Calculated properties

According to DFT (PBEsol), open-framework Si (Si24) (-2.25% biaxial strain in the (001) plane, other dimensions held) has a theoretical direct band gap of 0.414 eV. When unstrained Si (Cmcm) is measured, the smallest direct gap is 1.39 eV (powder, optical absorption edge).
According to TPSS, ordered Mg0.8Hg0.2O (space group Immm) has a theoretical direct band gap of 1.873 eV.
According to PBE0, AsI3 (space group R-3) has a theoretical direct band gap of 3.572 eV.
At the HSE06@PBE level, high quartz (SiO2) (+1.6% biaxial strain in the (11-20) plane) shows a theoretical direct band gap of 7.431 eV. As measured, unstrained SiO2 (P42/mnm) has an optical gap of 8.75 eV (single crystal, 290 K, optical absorption threshold).
According to revPBE, zinc-blende CdSe (space group F-43m) (on the lattice of CdS) has a theoretical direct band gap of 0.890 eV. When unstrained CdSe (sphalerite, F-43m) is measured, the band gap is 1.7 eV (300 K, direct).
At the DFT-LDA level, MgSn2ZnO4 (space group P4/nmm) shows a theoretical direct band gap of 1.548 eV.
At the HSE06@PBE level, ordered Al0.5Ga0.5F3 (space group R-3) shows a theoretical direct band gap of 8.090 eV.
According to GW (G0W0 from LDA), rock-salt NaI (+2.4% biaxial strain in the (110) plane) has a theoretical direct band gap of 5.489 eV. Measurements on unstrained NaI (rock salt, Fm-3m) find a band gap of 5.9 eV (mostly low-temperature values).
According to GLLB-SC, Si2GeO6 (space group C222) (+3% biaxial strain in the (001) plane) has a theoretical direct band gap of 7.674 eV.
According to GW (G0W0 from PBE), wurtzite GaAs (space group P63mc) (-1.5% uniaxial strain along [11-20]) has a theoretical direct band gap of 1.349 eV. When unstrained GaAs (F-43m) is measured, the band gap is 1.42 eV (300 K).
According to HSE06@PBE, SrGa2Se4 (space group Cccm) has a theoretical direct band gap of 2.846 eV.
According to DFT (PBE), wolframite-type ScTaO4 (space group P2/c) (-0.5% uniaxial strain along [100]) has a theoretical direct band gap of 4.079 eV.
According to HSE06@PBE, HfTeO4 (space group Cmmm) has a theoretical direct band gap of 2.804 eV.
At the HSE06@PBE level, pyrochlore Pb2Nb2O7 (-0.8% biaxial strain in the (001) plane) shows a theoretical direct band gap of 2.582 eV.
At the r²SCAN+D4 level, Al8Se7S (space group Cm) (on the lattice of Ga8Se7S) shows a theoretical direct band gap of 1.359 eV.
According to HSE06@PBE, Na3AgO (space group Pm-3m) has a theoretical direct band gap of 1.383 eV.